First-principles data

alpha-VO(TeO3) in P21/c, No. 14 by r²SCAN+U -> ratio of bulk to shear moduli (K/G) 1.50, longitudinal elastic wave velocity (vl) 5.32 km/s, shear sound velocity 3.16 km/s, average sound velocity 3.50 km/s, Debye characteristic temperature 445 K, κph,min 1.2 W m-1 K-1
MgAgSb in F-43m by DFT (r2SCAN) -> ratio of bulk to shear moduli (K/G) 2.86, longitudinal elastic wave velocity (vl) 3.74 km/s, shear sound velocity 1.83 km/s, average sound velocity 2.05 km/s, Debye characteristic temperature 210 K, κph,min 0.49 W m-1 K-1 [expt.: MgAgSb (I-4c2): transverse speed of sound 1.715 km/s; MgAgSb (phase not stated): longitudinal speed of sound 3708 m/s (polycrystal)]
Ca3PtCu in Pmmn by DFT (r2SCAN) (remark: metallic, and in good metals electrons carry most of the heat) -> ratio of bulk to shear moduli (K/G) 3.37, longitudinal elastic wave velocity (vl) 3.25 km/s, shear sound velocity 1.50 km/s, average sound velocity 1.69 km/s, Debye characteristic temperature 170 K, κph,min 0.40 W m-1 K-1
Ba2PtF6 in Cmce, No. 64 by DFT (r2SCAN) -> ratio of bulk to shear moduli (K/G) 4.96, longitudinal elastic wave velocity (vl) 3.63 km/s, shear sound velocity 1.45 km/s, average sound velocity 1.64 km/s, Debye characteristic temperature 185 K, κph,min 0.52 W m-1 K-1
C4H8F2O6Pb2S2 in C2/c, No. 15 by r²SCAN+rVV10 -> ratio of bulk to shear moduli (K/G) 3.17, longitudinal elastic wave velocity (vl) 3.72 km/s, shear sound velocity 1.75 km/s, average sound velocity 1.97 km/s, Debye characteristic temperature 265 K, κph,min 0.82 W m-1 K-1
NiGa2S4 in P-3m1, No. 164 by r²SCAN+rVV10 -> ratio of bulk to shear moduli (K/G) 1.69, longitudinal elastic wave velocity (vl) 4.54 km/s, shear sound velocity 2.61 km/s, average sound velocity 2.90 km/s, Debye characteristic temperature 321 K, κph,min 0.75 W m-1 K-1
scheelite-type CaZnF4 by DFT (r2SCAN) -> ratio of bulk to shear moduli (K/G) 4.23, longitudinal elastic wave velocity (vl) 5.08 km/s, shear sound velocity 2.15 km/s, average sound velocity 2.43 km/s, Debye characteristic temperature 311 K, κph,min 0.96 W m-1 K-1
Zn3Al2 in P21/m, No. 11 by DFT (r2SCAN) (remark: metallic, and in good metals electrons carry most of the heat) -> ratio of bulk to shear moduli (K/G) 2.80, longitudinal elastic wave velocity (vl) 4.89 km/s, shear sound velocity 2.41 km/s, average sound velocity 2.70 km/s, Debye characteristic temperature 325 K, κph,min 0.88 W m-1 K-1
Nd3NbO7 in Pnma, No. 62 by DFT (r2SCAN) -> ratio of bulk to shear moduli (K/G) 1.84, longitudinal elastic wave velocity (vl) 5.77 km/s, shear sound velocity 3.24 km/s, average sound velocity 3.60 km/s, Debye characteristic temperature 439 K, κph,min 1.1 W m-1 K-1
Mg3VO4 in Pm-3m, No. 221 by r²SCAN+U -> ratio of bulk to shear moduli (K/G) 1.34, longitudinal elastic wave velocity (vl) 9.15 km/s, shear sound velocity 5.59 km/s, average sound velocity 6.17 km/s, Debye characteristic temperature 866 K, κph,min 2.5 W m-1 K-1
BaIr2Al5 in Immm, No. 71 by DFT (r2SCAN) (remark: metallic, and in good metals electrons carry most of the heat) -> ratio of bulk to shear moduli (K/G) 1.18, longitudinal elastic wave velocity (vl) 4.06 km/s, shear sound velocity 2.56 km/s, average sound velocity 2.82 km/s, Debye characteristic temperature 304 K, κph,min 0.67 W m-1 K-1
BaMg5Au3 in Cmcm, No. 63 by DFT (r2SCAN) (remark: metallic, and in good metals electrons carry most of the heat) -> ratio of bulk to shear moduli (K/G) 2.83, longitudinal elastic wave velocity (vl) 3.41 km/s, shear sound velocity 1.67 km/s, average sound velocity 1.88 km/s, Debye characteristic temperature 195 K, κph,min 0.46 W m-1 K-1